Simulation summary

Ca₃V₂O₈ [C2/m, monoclinic], (31-1) surface / r²SCAN / specific surface energy 0.74 J/m^2
Ba₂N [P6₃mc, hexagonal] / r2SCAN+rVV10 / atomic volume 34.7 Å³ per atom; vs measured: Ba2N (R-3m): volume = 35.03 Å³/atom (293 K, diffraction)
TaAu₂ [I4/mmm, tetragonal] / r²SCAN / resistivity ρ at 300 K 10.3 uOhm cm
LiPdBi [P6₃/mmc, hexagonal] / r2SCAN+rVV10 / atomic volume 19.1 Å³ per atom